First-principles data

[GGA-PBE] cubic AgCu2Al (No. 216), under 3 GPa: calculated band gap = 0.00 eV
[PET-OMat-S (machine-learned potential)] trigonal HfZrNbS6 (No. 156) (remark: doubtful: it includes the strain energy of another functional's geometry): formation energy = -1.33 eV per atom
[PET-OMat-S (machine-learned potential)] tetragonal TaCrC2 (No. 123): shear modulus (Hill average) = 156.7 GPa, Young's modulus (Hill average) = 387.3 GPa, elastic constant C11 = 444.4 GPa, elastic constant C12 = 190.0 GPa, elastic constant C13 = 96.67 GPa, elastic constant C33 = 544.2 GPa
[SevenNet-0 (machine-learned potential)] RuV2NbO8 (Cmmm): volume = 11.1 Å³ per atom
[GGA-PBE] BaSrZr2O6 (Pmm2): lowest optical phonon at the zone centre (negative if imaginary) = 38.14 cm⁻¹
[GGA-PBEsol] rhombohedral indium(III) oxide (No. 160): volume = 13.5 Å³ per atom; vs measured: In2O3 (R-3c): volume 12.61 Å³/atom (diffraction)
[GGA-PBE] molybdenum diselenide, two-dimensional crystal, +1% in-plane biaxial strain: ionization energy = 5.37 eV
[rev-vdW-DF2] VSe2 (P-3m1) (remark: not the ground state): density of states within about 0.2 eV of the Fermi level = 0.643 states/eV per atom, mean Fermi velocity = 3.215 10⁵ m/s, spin polarisation near the Fermi level = -2.04 %, largest spin moment on one atom = 0.529 μB
[GGA-PBEsol] rutile-type vanadium(II) fluoride: volume = 12.1 Å³ per atom; vs measured: volume 12.44 Å³/atom (diffraction)
[PBE+D3(BJ)] CdI2-type platinum diselenide, biaxial ε_∥ = +1.6%, (0001) plane (remark: without LO-TO splitting): highest zone-center phonon = 212 cm⁻¹
[r²SCAN] rhombohedral PbHgSeTe (No. 160) (remark: doubtful: it includes the strain energy of another functional's geometry): formation energy = -0.29 eV per atom
[optB88-vdW] rhombohedral Zr3Mo2N5 (No. 166), biaxial ε_∥ = -0.5%, (0001) plane: calculated band gap = 0.00 eV
[GGA-PBE] hexagonal ZrSiC2 (No. 186), at the lattice parameters of TiSiC2: calculated smallest direct gap = 0.417 eV
[SCAN] trigonal SiGe7 (No. 156): formation energy = 0.02 eV per atom
[SCAN] tetragonal CoAl3Cu2 (No. 99), under 1.5 GPa: calculated band gap = 0.00 eV
[PET-OMat-S (machine-learned potential)] Pb2SnTiO6 (P4mm): volume = 13.8 Å³ per atom